| Compound | Space group | Case | Functional | Computed band gap E_g [eV] | measured |
|---|---|---|---|---|---|
| Ba₂Zn₃Sn | Pmm2 | - | vdW-DF-C09 | 0.00 | - |
| InAl₄P₂As₃ | R3m | - | HISS | 1.64 | - |
| stannite-type Cu₂CdSnS₄ | - | [001] axis strained uniaxially by +1.2% | PBE0 | 1.89 | unstrained Cu2CdSnS4 (tetragonal, I-42m): band gap = 1.4 eV |
| HfRuAl₂ | F-43m | at the lattice parameters of TiRuAl₂ | SCAN | 0.28 | - |
| CdHg₂Zn₂Se₅ | R3m | under biaxial strain of +1.2% in the (0001) plane | r2SCAN+D4 | 0.32 | - |
| SnSTe | P3m1 | - | rVV10 | 0.00 | - |
| RbCaSbBr₆ | P312 | - | optB86b-vdW | 2.92 | - |
| Rb₂KPdCl₄F₂ | C2/m | - | r²SCAN | 0.00 | - |
| Ta4WMoRu2 | Amm2 | - | HSE | 0.00 | - |
| SnGePb | P3m1 | - | LDA | 0.00 | - |
| pyrite-type ZnO₂ | - | under biaxial strain of -3% in the (001) plane | r²SCAN | 2.78 | ZnO2 (Pa-3): band gap = 4.5 eV (nanostructure, optical measurement) |
| Na2Ga2S2TeSe | Pm | on the lattice of In2Ga2S2TeSe | HSE | 1.57 | - |
| MgIn₂SeS₂Te | P1 | at the lattice parameters of MgGa₂SeS₂Te | HSE | 2.31 | - |
| Ta2WNbP4 | P-6m2 | - | HSE | 0.00 | - |
| BaIr₂Ni | R3m | - | HISS | 0.00 | - |
| Ti₄CN | I-4m2 | - | HSE | 0.00 | - |